{"formula": "Mg₂ZrSnO₆", "sg": "R3", "xc": "WC", "theoretical min. direct gap [eV]": 4.070}
{"formula": "velikite (Cu₂HgSnS₄)", "case": "-3% strain applied along the [100] axis", "xc": "GAM", "remark": "doubtful: the gap is so narrow that the bands may be crossed or inverted", "theoretical min. direct gap [eV]": 0.053, "experimental value": "unstrained Cu2HgSnS4 (I-42m): band gap = 0.9 eV (powder, diffuse reflectance)"}
{"formula": "MgCdC2N4", "sg": "R-3m", "xc": "DD-r2SCANH", "theoretical min. direct gap [eV]": 5.551}
{"formula": "Ge₃AsO₄F₃", "sg": "R3", "case": "P = 4 GPa", "xc": "GGA-PBEsol", "theoretical min. direct gap [eV]": 3.370}
{"formula": "fluorite-type SiO₂", "sg": "Fm-3m", "xc": "vdW-DF2", "theoretical min. direct gap [eV]": 2.073, "experimental value": "SiO2 (P42/mnm): optical gap = 8.75 eV (single crystal, 290 K, optical absorption threshold)"}
{"formula": "IF₅", "sg": "Cmc2₁", "case": "+2% equibiaxial strain in (001)", "xc": "HSE06+D3", "theoretical min. direct gap [eV]": 6.622, "strain energy [meV atom⁻¹]": -0.082, "average in-plane stress (tensile positive) [GPa]": 0.269}
{"formula": "Cu₂HgSiO₄", "sg": "Pmn2₁", "case": "-0.75% strain applied along the [010] axis", "xc": "HSE", "theoretical min. direct gap [eV]": 0.236}
{"formula": "HfS₃", "sg": "P2₁/m", "case": "-3% strain applied along the [100] axis", "xc": "rev-vdW-DF2", "theoretical min. direct gap [eV]": 1.068, "experimental value": "HfS3 (monoclinic ZrSe3-type, P21/m): smallest direct gap = 2.3 eV (nanostructure, UV-vis-NIR absorption)"}